First-principles data

r²SCAN run on CuSrO₆I in P3̄1c, (0001)-plane biaxial strain: -1% finished: energy difference ΔE with respect to the unstrained lattice = 2.210 meV/atom, average in-plane normal stress (+ tensile, − compressive) = -2.384 GPa
r²SCAN run on RuSc₆S₂ in P6̄2m finished: average DOS within approximately ±0.2 eV of the Fermi level = 0.868 states/eV per atom
HISS run on CoPt₇ in Fm3̄m (remark: doubtful) finished: volume per atom = 14.8 A^3/atom
HSE run on bcc Ag, pressurized to 5 GPa finished: volume per atom = 17.0 A^3/atom [experimental value: Ag (Fm-3m) at ambient pressure: volume 17.06 Å³/atom (diffraction)]
TPSS run on Co₃Ru₃MoTa in P4̄m2, +1.5% [100]/[001] shear strain finished: average DOS within approximately ±0.2 eV of the Fermi level = 0.905 states/eV per atom
r²SCAN run on Mn₂MgO₄ in Cmcm finished: mass per unit volume = 4.892 g/cm^3, mean distance to the closest neighbouring atom = 1.972 angstrom, unit-cell edge length a = 2.918 angstrom, lattice parameter b = 9.669 angstrom, cell length c = 9.539 angstrom, average of the 6 shortest interatomic distances from the Mn site = 2.023 angstrom
M08-SO run on FeCsO₆I in P312, pressurized to 5 GPa finished: net spin moment = 0.22 μ_B/atom
rev-vdW-DF2 run on Hf3Se4Te2 in C2/m, at 2 GPa finished: volume per atom = 25.3 A^3/atom
GGA-PBEsol run on TlFe₃Ge₂ in P6/mmm (remark: not the ground state) finished: volume per atom = 15.0 A^3/atom
r2SCAN0 run on Ga₂MgGeO₆ in R3 finished: calculated lowest direct band-gap energy E_dir = 6.275 eV, median optical transition energy = 13.71 eV
DFT-LDA run on HfNbSnS6 in P-31m (remark: doubtful: it includes the strain energy of another functional's geometry) finished: E − E(P312 ordering) = 9.563 meV/atom
r2SCAN+rVV10 run on ordered Sr₀.₅Ca₀.₅PdAl₃ in Amm2 finished: formation enthalpy = -0.56 eV/atom
MACE-MPA-0 (machine-learned potential) run on chalcopyrite AlAgSe₂ in I4̄2d finished: volume per atom = 25.4 A^3/atom [experimental value: volume 23.83 Å³/atom (diffraction)]
MACE-MPA-0 (machine-learned potential) run on ordered ZnSe₀.₁₂₅Te₀.₈₇₅ in R3m finished: bulk modulus K = 47 GPa
DFT-LDA run on SrAg2GeS2Se2 in P21212 (remark: doubtful: it includes the strain energy of another functional's geometry) finished: E − E(C2 ordering) = 3.622 meV/atom
HSE run on ordered Ga₀.₂In₀.₈As₀.₄Sb₀.₆ in I4̄m2, uniaxial strain ε = +1% along [100] finished: calculated energy gap = 0.16 eV
WC run on Al₂Co₄MoTa in P4/mmm finished: average DOS within approximately ±0.2 eV of the Fermi level = 0.774 states/eV per atom, spin polarization around the Fermi energy = -18.47 %, max. atomic spin moment ms = 0.958 μ_B
HSE run on InScY₂Na₄S₈ in C2/m, (100)-plane biaxial strain: +3% finished: photon energy at which the absorption coefficient reaches 10 μm⁻¹ = 3.482 eV, R at 589 nm = 17.59 %, RI at 589 nm = 2.445, k (589 nm) = 0.004, RI at 193 nm = 2.599, k (193 nm) = 1.388
SevenNet-l3i5 (machine-learned potential) run on CaPbSn2O6 in P4/mmm (remark: without LO-TO splitting) finished: highest Γ-point phonon frequency = 746 cm^-1
r²SCAN run on Mo₂W₃Ta₃ in Immm, uniaxial strain ε = +1.2% along [001] finished: volume per atom = 16.6 A^3/atom
SevenNet-0 (machine-learned potential) run on Al2PAs in I-42d finished: volume per atom = 22.1 A^3/atom
SCAN run on ZrNb2Ti3Ge2Si in Amm2 finished: average DOS within approximately ±0.2 eV of the Fermi level = 0.334 states/eV per atom
GGA-PBEsol run on Ga₄CoRuSc₃ in P6̄, (0001)-plane biaxial strain: -2.4% finished: average DOS within approximately ±0.2 eV of the Fermi level = 0.592 states/eV per atom, energy difference ΔE with respect to the unstrained lattice = 10.85 meV/atom, average in-plane normal stress (+ tensile, − compressive) = -4.259 GPa
BEEF-vdW run on Mg₅PbS₄Se₂ in P3m1 finished: electron effective mass m* = 1.16 m0